Calculations on Ti2Pd3NiGe3 in Amm2 (-1.5% biaxial strain in the (001) plane) with DFT-PBEsol yield a N(E) within ~0.2 eV of EF of 0.934 states/eV per atom, a strain energy Es of 5.614 meV/atom and a mean in-plane normal stress in the tension-positive convention of -3.784 GPa.

With DFT-r2SCAN, we obtain for Pb4Se5Zn in #166 (using the Pb4CdSe5 cell parameters) a theoretical energy band gap of 0.57 eV.

Calculations on RbSc5Te8 in #12 (ε_[100] = -1%, uniaxial) with DFT-r2SCAN yield a length of lattice vector a of 21.31 Å, a unit cell dimension b of 4.193 Å, a cell parameter along the c axis of 10.37 Å, a density ρ of 4.923 g/cm^3, an average nearest-neighbor distance of 2.962 Å and a shortest Rb nearest-neighbour distance of 3.937 Å. Experimentally, RbSc5Te8 (C2/m) has a = 21.306, b = 4.139, c = 10.22 Å (on the paper's own axes).

With DFT-r2SCAN, we obtain for AsCrPd5 in #123 (remark: not the ground state) a N(E) within ~0.2 eV of EF of 0.686 states/eV per atom, a spin polarization near EF of 76.34 % and a maximum atom-resolved spin moment of 3.244 μB.

With PBEsol+D3(BJ), we obtain for CSi in #156 (under uniaxial strain of +2% in the [1-100] direction, other dimensions fixed) a theoretical energy band gap of 1.52 eV. In the lab, unstrained CSi (4H, P63mc) shows a band gap of 3.23 eV (300 K).

Calculations on SSe5VZr2 in #156 with r2SCAN+D3(BJ) yield an E_form of -1.31 eV/atom.

Calculations on Bi2Co3Cu3 in #38 (using the Co3Cu3Sn2 cell parameters) with DFT-PBEsol yield an average nearest-neighbor distance of 2.483 Å and a mean Bi-site bond distance (CN = 12) of 2.669 Å.

Calculations on C8H4Cl2N2 in #15 (external pressure of 2 GPa) with r2SCAN+D3(BJ) yield a length of lattice vector a of 3.600 Å, a unit cell dimension b of 18.40 Å, a cell parameter along the c axis of 10.29 Å, a density ρ of 1.942 g/cm^3, an average nearest-neighbor distance of 1.249 Å and a shortest C nearest-neighbour distance of 1.080 Å. When C8H4Cl2N2 (C2/c) is measured, a = 3.828, b = 18.905, c = 10.887 Å (120 K, X-ray diffraction, on the paper's own axes).

Calculations on Y6WO12 in R-3 (at 8 GPa) with DFT-r2SCAN yield an average volume per atom of 12.9 A^3/atom. Experiment gives Y6WO12 (R-3) at ambient pressure a volume of 13.48 Å³/atom (diffraction).

With PBEsol+DMFT, we obtain for Hf4MoSi3C8 in P3m1 a largest long-lived d-shell local moment in the paramagnetic state of 0.278 μB, a highest instantaneous on-site magnetic moment of the d electrons of 1.772 μB and a quasi-particle mass in units of the bare band mass of 1.129.

With SevenNet-0 (machine-learned potential), we obtain for CoCu3 in #129 a bulk modulus B0 of 152 GPa.

Calculations on Al3CeIn5Pd2 in #8 ((100) biaxial strain, ε = -1.5%) with DFT-PBEsol yield a length of lattice vector a of 12.27 Å, a unit cell dimension b of 4.607 Å, a cell parameter along the c axis of 9.254 Å, a density ρ of 7.485 g/cm^3, an average nearest-neighbor distance of 2.672 Å and a shortest Al nearest-neighbour distance of 2.489 Å.